Calculated properties

crystal; symmetry; system; theory; remark; result; experimental value
hexagonal Ni6BSi2; P-62m; -; DFT-LDA; -; atomic volume 10 Å³ per atom; volume 10.38 Å³/atom (diffraction)
rhombohedral CeZr; R-3m; -; PET-OMat-S (machine-learned potential); -; atomic volume 26 Å³ per atom; -
monoclinic LaLuTaNbO8; P2; -1% isotropic strain within the (010) plane; LAK; -; orientationally averaged effective hole mass (harmonic average) 2.028 m₀; -
monoclinic SnSi4; C2; -; GFN1-xTB (tight binding); -; atomic volume 24 Å³ per atom; -
monoclinic Mo4SSe7; Pm; -; PBE+D3(BJ); -; orientationally averaged effective hole mass (harmonic average) 0.907 m₀; -
hexagonal tin(IV) oxide; P6222; -; r2SCAN meta-GGA; doubtful: it includes the strain energy of another functional's geometry; formation energy -1.4 eV/atom; SnO2 (P42/mnm): formation enthalpy -577.6 kJ/mol (298 K)
orthorhombic FeMnB; Fmmm; -; DFT (PBE); -; "theoretical density 7.492 g/cm³; average nearest-neighbor distance ⟨dNN⟩ 2.143 Å; cell parameter a 4.205 Å; b-axis lattice constant 7.140 Å; average Mn-site bond length (15 nearest neighbors) 2.489 Å"; -
GeSiCSn; P3m1; -; DFT (PBEsol); -; atomic volume 18 Å³ per atom; -
tetragonal NbZrSi2O8; I-4m2; ε_[001] = +2.4%, uniaxial; PET-OMat-S (machine-learned potential); -; "strain energy 6.781 meV atom⁻¹; axial stress under uniaxial loading (tensile positive) 7.887 GPa"; -
In2Al2AsSb3; Pmm2; +1.6% biaxial strain in the (100) plane; DFT (PBEsol); doubtful: the gap is so narrow that the bands may be crossed or inverted; calculated Eg^dir 0.048 eV; -
CaCdO2; P4/mmm; +3.6% biaxial strain in the (001) plane, other dimensions held; PET-OMAD-S (machine-learned potential); without LO-TO splitting; highest Γ-point phonon frequency 387 cm⁻¹; -
MoPt2-type VNi2; -; -; DFT (PBE); -; "N(E) within ~0.2 eV of EF 0.894 states/eV per atom; mean carrier speed at the Fermi energy 3.366 10⁵ m/s; polarization-averaged intraband plasma energy 5.192 eV; ρ × λ (directional average) 6.860 10⁻¹⁶ Ω m²"; -
HfSiO4; I41/amd; -; optB88-vdW; doubtful; electron effective mass m* 3.40 m₀; -
rhombohedral Pb6SnSe7; R-3; -; DFT (PBEsol); -; atomic volume 28 Å³ per atom; -
hexagonal HfZrN2; P-6m2; (10-10) plane strained biaxially by +2.25%, remaining dimensions unchanged; DFT-LDA; doubtful; mean carrier speed at the Fermi energy 4.641 10⁵ m/s; -
In2AlBZrO6; R3m; -; HSE06@PBE; -; calculated Eg^dir 3.255 eV; -